Computed values

According to GGA-PBEsol, a (001) slab of PdNi<sub>4</sub> (space group C2/m) (t<sub>film</sub> = 10.6 Å) has a net magnetic moment μ of 0.60 μ_B/atom.

At the r²SCAN level, the (100) surface of MnCoF4 (space group Cmmm) (6.7 Å film) (remark: not the ground state) shows a net magnetic moment μ of 1.33 μ_B/atom.

When Fe0.5Ni0.5 (alloy, Fm-3m) is measured, the saturation moment per atom is 1.65 μB (magnetisation). At the GGA-PBEsol level, NiFe (space group R-3m) shows a net magnetic moment μ of 1.56 μ_B/atom.

According to MS2, a sheet of GeCrTe<sub>3</sub> has a net magnetic moment μ of 0.60 μ_B/atom.

At the BLYP level, MnFe<sub>6</sub> (space group C2/m) shows a net magnetic moment μ of 1.95 μ_B/atom.

According to r²SCAN, a (100) slab of β-cesium chromium trichloride (t<sub>film</sub> = 18.6 Å) (remark: not the ground state) has a net magnetic moment μ of 0.80 μ_B/atom.

According to GGA-PBE, Fe<sub>3</sub>Ni<sub>5</sub> (space group Amm2) has a net magnetic moment μ of 1.34 μ_B/atom.

According to GGA-PBEsol, a (11-20) slab of CoAl<sub>3</sub> (space group R-3m) (t<sub>film</sub> = 7.0 Å) has a net magnetic moment μ of 0.22 μ_B/atom.

At the GGA-PBEsol level, the (100) surface of Mn2Sb (space group P4/nmm) (5.8 Å film) (remark: not the ground state) shows a net magnetic moment μ of 2.10 μ_B/atom.

According to GGA-PBE, Mn<sub>3</sub>FeRu<sub>2</sub>As<sub>3</sub> (space group Amm2) has a net magnetic moment μ of 1.36 μ_B/atom.

According to GGA-PBEsol, a (100) slab of dicobalt carbide (space group Pnnm) (t<sub>film</sub> = 6.5 Å) has a net magnetic moment μ of 0.31 μ_B/atom.

According to rSCAN, ordered Hf<sub>0.5</sub>Ti<sub>0.5</sub>VO<sub>4</sub> (space group C222) has a net magnetic moment μ of 0.17 μ_B/atom.